Compound; Symmetry; System; observed; Method; Remark; Result
antifluorite Mg2Si; -; -; shear modulus = 47.6 GPa (Voigt average from measured stiffnesses), Young's modulus = 117 GPa, C11 = 121 GPa (300 K), C12 = 22 GPa (300 K), C44 = 46.4 GPa (single crystal, 298 K, adiabatic); GGA-PBE; -; "Hill shear modulus 45.87 GPa; VRH-averaged elastic modulus E 107.5 GPa; c11 116.7 GPa; c12 23.66 GPa; c44 45.44 GPa"
tetragonal AgSbF2Br2; No. 99; under biaxial strain of +1% in the (001) plane, other dimensions fixed; -; PBE+D3(BJ); -; "DOS within ~0.2 eV of E_F 0.067 states/eV per atom; strain energy E_s 0.884 meV per atom; average in-plane normal stress (+ tensile, − compressive) 0.846 GPa"
ilmenite-type CdTiO3; -; -; volume = 11.85 Å³/atom (diffraction); LAK; -; cell volume per atom 12.3 Å^3/atom
rhombohedral Ag2Cu3NiSn2; No. 160; -; -; DFT-LDA; -; DOS within ~0.2 eV of E_F 0.351 states/eV per atom
orthorhombic BaTiO3; No. 38; -; volume = 12.85 Å³/atom (diffraction); GGA-PBE; -; cell volume per atom 13.7 Å^3/atom
boehmite (HAlO2); No. 36; (010)-plane biaxial strain: -0.8%; -; mBJ; doubtful; orientationally averaged effective hole mass (harmonic average) 1.394 m_e
trigonal InGa3N3As; No. 156; -; -; GFN1-xTB (tight binding); -; B_0 78 GPa
rhombohedral RuCoSi4; No. 166; P = 1.5 GPa; -; r2SCAN meta-GGA; -; DOS within ~0.2 eV of E_F 0.282 states/eV per atom
orthorhombic Si2GeSn; No. 25; -; -; GGA-PBE; -; cell volume per atom 24.7 Å^3/atom
trigonal Hf2SSe3; No. 156; (0001)-plane biaxial strain: +2%; -; PBE+D3(BJ); -; lowest optical phonon frequency at Γ (imaginary shown as negative) 22.81 cm⁻¹
hexagonal Lu2AlAs3; No. 187; -; -; r2SCAN meta-GGA; -; DOS within ~0.2 eV of E_F 0.152 states/eV per atom
trigonal NbSi2CGe2; No. 156; -; -; PW91; doubtful: it includes the strain energy of another functional's geometry; ΔE_f 0.26 eV per atom
trigonal ZrSi3C4; No. 156; -; -; PET-MAD-S 1.6 (machine-learned potential); -; lowest optical phonon frequency at Γ (imaginary shown as negative) -36.05 cm⁻¹
cubic Sc3LaN; No. 221; -; -; PET-OMat-S (machine-learned potential); -; cell volume per atom 20.4 Å^3/atom
Ag; R-3m; +3% uniaxial strain along [1-100]; unstrained Ag (Fm-3m): volume = 17.06 Å³/atom (diffraction); SCC-DFTB (tight binding); -; cell volume per atom 19.4 Å^3/atom
monoclinic GeZr2O6; No. 5; +1% uniaxial deformation along [001]; -; GGA-PBE; doubtful; orientationally averaged effective hole mass (harmonic average) 3.758 m_e
GeTiO3; -; sheet; -; GGA-PBEsol; -; effective mass of electrons 3.14 m_e
PdNiGe2; Pmn21; +3.6% biaxial strain in the (001) plane; -; GGA-PBE; -; "DOS within ~0.2 eV of E_F 0.307 states/eV per atom; strain energy E_s 18.46 meV per atom; average in-plane normal stress (+ tensile, − compressive) 4.995 GPa"
trigonal NbMoN2; No. 164; -; -; MACE-MPA-0 (machine-learned potential); -; B_0 377 GPa
trigonal HfSeTe; No. 156; P = 2 GPa; -; DFT-LDA; -; cell volume per atom 24.5 Å^3/atom
trigonal VSiCSn; No. 156; -; -; GGA-PBEsol; -; ΔE_f 0.73 eV per atom
trigonal HfGe2SiO8; No. 143; (0001)-plane biaxial strain: +2.4%; -; CHGNet 0.3.0 (machine-learned potential); -; "strain energy E_s 2.582 meV per atom; average in-plane normal stress (+ tensile, − compressive) 0.843 GPa"
rhombohedral B2NP; No. 160; -; -; GGA-PBE; -; lowest optical phonon frequency at Γ (imaginary shown as negative) 294.1 cm⁻¹
orthorhombic WNb3Te8; No. 44; -; -; rev-vdW-DF2; -; "ρ_calc 7.802 g/cm³; mean nearest-neighbour (NN) spacing 2.775 Å; lattice parameter a 3.634 Å; lattice constant b 27.67 Å; lattice constant c 6.281 Å; average of the 6 shortest interatomic distances from the Nb site 2.799 Å"
MoTe2; -; two-dimensional structure, +3% in-plane uniaxial strain perpendicular to the shortest lattice vector; -; r2SCAN meta-GGA; -; E_vac − E_CBM 4.08 eV
monoclinic Sc5AlN6; No. 12; -; -; GGA-PBE; -; "smallest first-neighbour distance of scandium 2.211 Å; longest Sc bond length in the first coordination shell 2.271 Å"
tetragonal Pb2BiNbO6; No. 123; P = 2 GPa; -; GGA-PBEsol; -; DOS within ~0.2 eV of E_F 0.220 states/eV per atom
monoclinic Mo2Ti2Si3Ge; No. 6; -; -; r2SCAN meta-GGA; -; DOS within ~0.2 eV of E_F 0.448 states/eV per atom
orthorhombic WMoPtSi3; No. 38; in the WMoGeSi3 lattice; -; r2SCAN meta-GGA; -; "mean nearest-neighbour (NN) spacing 2.582 Å; average of the 10 shortest interatomic distances from the Pt site 2.649 Å"
rhombohedral SiGe; No. 160; (0001)-plane biaxial strain: +2.4%; Si0.5Ge0.5 (diamond-type random alloy, Fd-3m): highest zone-centre phonon = 490 cm⁻¹ (film, 300 K, Raman scattering); Tersoff (force field); without LO-TO splitting; ω_max(Γ) 461 cm⁻¹
A15 Nb3Ga; -; -; -; GGA-PBE; -; DOS within ~0.2 eV of E_F 1.425 states/eV per atom
Zn2SSe; P3m1; P3m1 order with 25% unlike pairs; -; PET-OMat-S (machine-learned potential); -; ΔE_f -0.75 eV per atom